First-principles data

MgZnTe2 (Pna21) / DFT (r2SCAN) / ΔH<sub>f</sub>: -0.80 eV atom⁻¹
SnScBa (No. 129) / DFT (PBEsol) / incompressibility: 36 GPa
silver(II) triflate (No. 2) / HSE03 / computed E<sub>g</sub>: 0.00 eV
Al<sub>3</sub>Zr<sub>5</sub> (No. 69) / DFT (r2SCAN) / ΔH<sub>f</sub>: -0.33 eV atom⁻¹ [experimental value: Al3Zr5 (I4/mcm): formation enthalpy = -384 kJ/mol (Knudsen effusion)]